First-principles data

SbBr3 in C2/m; PET-OMat-S+D3(BJ) (machine-learned potential); atomic volume: 34 Å³/atom [measured: SbBr3 (P212121): volume = 34.39 Å³/atom (diffraction)]
Mo1 S1 Se3 W1 in P3m1; optB88-vdW; atomic volume: 21 Å³/atom
Cs3 K1 Na4 Se4 in P-43m; PBEsol+D3; atomic volume: 37 Å³/atom
C54-TiSi2; PET-OMat-S (machine-learned potential); atomic volume: 14 Å³/atom [measured: volume = 14.14 Å³/atom (diffraction)]